At the DFT-PBEsol level, Fe3Ni2Co in C2/m shows a density ρ of 8.839 g/cm3, an avg. NN distance rNN of 2.464 angstrom, a unit cell dimension a of 7.770 angstrom, a b of 3.531 angstrom, a cell length c of 4.940 angstrom and a β (conventional cell) of 107.6 deg.
According to DFT (r2SCAN), SnGa2ZnAs4 in I-42m has a density ρ of 5.391 g/cm3, an avg. NN distance rNN of 2.474 angstrom, a unit cell dimension a of 5.761 angstrom, a cell length c of 11.57 angstrom and a ⟨dNN⟩ (Ga site, 4-fold coordination) of 2.470 angstrom.
At the DFT (r2SCAN) level, SnNa2F6 in P-31m shows a density ρ of 3.822 g/cm3, an avg. NN distance rNN of 2.045 angstrom, a unit cell dimension a of 5.430 angstrom, a cell length c of 4.741 angstrom and a ⟨dNN⟩ (Na site, 6-fold coordination) of 2.277 angstrom. As measured, SnNa2F6 (tetragonal) has a density of 3.64 g/cm³.
According to DFT (r2SCAN), SnPd2Mg4Ge in P-6m2 has a density ρ of 5.528 g/cm3, an avg. NN distance rNN of 2.712 angstrom, a unit cell dimension a of 4.511 angstrom, a cell length c of 8.546 angstrom and an average distance from the Pd site to its first coordination shell of 2.787 angstrom.
According to DFT (r2SCAN), MoTiZr4N6 in P3m1 has a density ρ of 7.266 g/cm3, an avg. NN distance rNN of 2.227 angstrom, a unit cell dimension a of 3.188 angstrom, a cell length c of 15.39 angstrom and a ⟨dNN⟩ (Mo site, 6-fold coordination) of 2.209 angstrom.
According to DFT (r2SCAN), FrPdSe2 in Cmcm has a density ρ of 4.817 g/cm3, an avg. NN distance rNN of 2.753 angstrom, a unit cell dimension a of 6.541 angstrom, a b of 14.10 angstrom, a cell length c of 7.285 angstrom and a ⟨dNN⟩ (Se site, 2-fold coordination) of 2.430 angstrom.
According to DFT (r2SCAN), MoRuNi2 in C2/m has a density ρ of 10.50 g/cm3, an avg. NN distance rNN of 2.564 angstrom and a mean bond length at the Mo site for 12-fold coordination of 2.601 angstrom.
At the DFT-PBEsol level, NbRu3 in P63/mmc shows a density ρ of 11.50 g/cm3, an avg. NN distance rNN of 2.689 angstrom, a unit cell dimension a of 5.514 angstrom, a cell length c of 4.342 angstrom and a ⟨dNN⟩ (Nb site, 12-fold coordination) of 2.728 angstrom.
At the DFT (r2SCAN) level, GaInBa6O10 in I-42m shows a density ρ of 6.075 g/cm3, an avg. NN distance rNN of 2.272 angstrom, a unit cell dimension a of 7.243 angstrom, a cell length c of 12.18 angstrom, a mean bond length at the Ga site for 4-fold coordination of 1.861 angstrom and a mean bond length at the In site for 4-fold coordination of 2.028 angstrom.
According to DFT (r2SCAN), VKBr4Cl2 in I-4m2 has a density ρ of 3.183 g/cm3, an avg. NN distance rNN of 2.497 angstrom, a unit cell dimension a of 7.880 angstrom, a cell length c of 8.076 angstrom, an avg. NN distance (Cl) of 2.223 angstrom and an avg. NN distance (Br) of 2.463 angstrom.
According to DFT-PBEsol, SnZnLi2S4 in I-42m has a density ρ of 3.262 g/cm3, an avg. NN distance rNN of 2.359 angstrom, a unit cell dimension a of 5.388 angstrom, a cell length c of 11.44 angstrom and a ⟨dNN⟩ (Li site, 4-fold coordination) of 2.391 angstrom. In experiments on SnZnLi2S4 (phase not stated), the density is 3.173 g/cm³ (calculated from X-ray cell).
At the DFT (r2SCAN) level, WV5C3 in P3m1 shows a density ρ of 7.915 g/cm3, an avg. NN distance rNN of 2.030 angstrom, a unit cell dimension a of 2.911 angstrom, a cell length c of 13.57 angstrom and a ⟨dNN⟩ (V site, 3-fold coordination) of 2.021 angstrom.
At the hybrid DFT (HSE06) level, Ag2NaTlSe2 in P-3m1 shows a density ρ of 6.661 g/cm3, an avg. NN distance rNN of 2.856 angstrom, a unit cell dimension a of 4.525 angstrom, a cell length c of 8.449 angstrom and a ⟨dNN⟩ (Tl site, 12-fold coordination) of 3.476 angstrom.
At the DFT (r2SCAN) level, Ga2ZnPdCa in I-4m2 shows a density ρ of 6.197 g/cm3, an avg. NN distance rNN of 2.665 angstrom, a unit cell dimension a of 4.234 angstrom, a cell length c of 10.50 angstrom and a ⟨dNN⟩ (Zn site, 4-fold coordination) of 2.519 angstrom.
According to DFT (r2SCAN), TlK2NaBr4 in Cmmm has a density ρ of 3.837 g/cm3, an avg. NN distance rNN of 3.164 angstrom, a unit cell dimension a of 9.215 angstrom, a b of 12.93 angstrom, a cell length c of 4.542 angstrom and a mean bond length at the Tl site for 6-fold coordination of 3.376 angstrom.
According to DFT (r2SCAN), Li3NaCs2F6 in C2 has a density ρ of 4.055 g/cm3, an avg. NN distance rNN of 2.102 angstrom, a unit cell dimension a of 5.787 angstrom, a b of 10.37 angstrom, a cell length c of 5.783 angstrom and a β (conventional cell) of 90.24 deg.
At the DFT-PBEsol level, AuLa2Ge in Amm2 shows a density ρ of 8.549 g/cm3, an avg. NN distance rNN of 2.995 angstrom, a unit cell dimension a of 4.434 angstrom, a b of 4.283 angstrom, a cell length c of 11.20 angstrom and a ⟨dNN⟩ (Au site, 9-fold coordination) of 3.104 angstrom.
At the DFT (r2SCAN) level, Sn2GeC9 in P3m1 shows a density ρ of 5.958 g/cm3, an avg. NN distance rNN of 1.740 angstrom, a unit cell dimension a of 2.675 angstrom, a cell length c of 18.80 angstrom and a ⟨dNN⟩ (C site, 4-fold coordination) of 1.734 angstrom.
According to DFT (r2SCAN), ordered Ba0.25Ca0.75Se in Pm-3m has a density ρ of 4.055 g/cm3, an avg. NN distance rNN of 3.085 angstrom, a unit cell dimension a of 6.170 angstrom, a mean bond length at the Ba site for 6-fold coordination of 3.085 angstrom and a mean bond length at the Ca site for 6-fold coordination of 3.085 angstrom.
At the DFT (r2SCAN) level, Ti3WNi2 in P4/mmm shows a density ρ of 8.627 g/cm3, an avg. NN distance rNN of 2.631 angstrom, a unit cell dimension a of 3.109 angstrom, a cell length c of 8.857 angstrom and a ⟨dNN⟩ (Ni site, 14-fold coordination) of 2.806 angstrom.
According to DFT (r2SCAN), ordered Hf0.75Zr0.25 in Pmm2 has a density ρ of 11.49 g/cm3, an avg. NN distance rNN of 3.139 angstrom, a unit cell dimension a of 3.210 angstrom, a b of 5.073 angstrom, a cell length c of 5.559 angstrom and a ⟨dNN⟩ (Hf site, 12-fold coordination) of 3.175 angstrom.
According to DFT (r2SCAN), chalcopyrite AlAgSe2 has a density ρ of 4.938 g/cm3, an avg. NN distance rNN of 2.464 angstrom, a unit cell dimension a of 6.003 angstrom, a cell length c of 10.93 angstrom and a mean bond length at the Se site for 4-fold coordination of 2.531 angstrom. As measured, AlAgSe2 (I-42d) has a density of 5.07 g/cm³ (chalcopyrite, X-ray) and a = 5.968 Å.
According to DFT-PBEsol, ordered Ba0.75Sr0.25Mg in Im-3m has a density ρ of 3.243 g/cm3, an avg. NN distance rNN of 3.675 angstrom, a unit cell dimension a of 8.486 angstrom, a mean bond length at the Ba site for 8-fold coordination of 3.675 angstrom and a mean bond length at the Sr site for 8-fold coordination of 3.675 angstrom.
At the DFT (r2SCAN) level, Al3IrTi in P3m1 shows a density ρ of 6.323 g/cm3, an avg. NN distance rNN of 2.579 angstrom, a unit cell dimension a of 4.274 angstrom, a cell length c of 5.330 angstrom and a ⟨dNN⟩ (Ir site, 11-fold coordination) of 2.689 angstrom.
At the DFT (r2SCAN) level, Heusler HfPd2Sn in Fm-3m (+0.8% biaxial strain in the (001) plane) shows a density ρ of 12.02 g/cm3, an avg. NN distance rNN of 2.840 angstrom, a distance from hafnium to the closest atom in its first coordination shell of 2.840 angstrom, a maximum first-shell Hf–neighbour separation r_max of 2.840 angstrom and a perpendicular strain ε⊥ along the (001) normal of -1.677 %.
According to DFT (r2SCAN), AlScB2N4 in Pm has a density ρ of 3.507 g/cm3, an avg. NN distance rNN of 1.680 angstrom, a unit cell dimension a of 4.556 angstrom, a b of 2.923 angstrom, a cell length c of 5.318 angstrom and a β (conventional cell) of 90.52 deg.
According to DFT (r2SCAN), Au3CuBa4 in P-6m2 has a density ρ of 6.220 g/cm3, an avg. NN distance rNN of 3.076 angstrom, a unit cell dimension a of 4.762 angstrom, a cell length c of 16.36 angstrom, a mean bond length at the Cu site for 3-fold coordination of 2.749 angstrom and a mean bond length at the Au site for 3-fold coordination of 2.749 angstrom.
At the DFT-PBEsol level, CoTaGe in P63mc shows a density ρ of 12.24 g/cm3, an avg. NN distance rNN of 2.428 angstrom, a unit cell dimension a of 4.005 angstrom, a cell length c of 6.104 angstrom and a ⟨dNN⟩ (Ta site, 14-fold coordination) of 2.830 angstrom.
According to DFT (r2SCAN), BiIrLiAsO6 in R3 has a density ρ of 7.828 g/cm3, an avg. NN distance rNN of 1.919 angstrom, a unit cell dimension a of 5.173 angstrom, a cell length c of 15.90 angstrom, a mean bond length at the Bi site for 6-fold coordination of 2.452 angstrom and a mean bond length at the As site for 6-fold coordination of 1.872 angstrom.
According to DFT (r2SCAN), Cs2TeBr4I2 in I4/mmm has a density ρ of 4.356 g/cm3, an avg. NN distance rNN of 3.062 angstrom, a unit cell dimension a of 8.105 angstrom, a cell length c of 11.22 angstrom and a ⟨dNN⟩ (Cs site, 8-fold coordination) of 4.013 angstrom.
According to DFT (r2SCAN), Ca2HfZrSbP3 in Pm has a density ρ of 5.142 g/cm3, an avg. NN distance rNN of 2.733 angstrom, a unit cell dimension a of 6.832 angstrom, a b of 3.917 angstrom, a cell length c of 7.181 angstrom and a β (conventional cell) of 108.4 deg.
According to DFT (r2SCAN), CuZrY in P4/nmm has a density ρ of 5.963 g/cm3, an avg. NN distance rNN of 2.700 angstrom, a unit cell dimension a of 4.491 angstrom, a cell length c of 6.729 angstrom and a ⟨dNN⟩ (Zr site, 4-fold coordination) of 2.709 angstrom.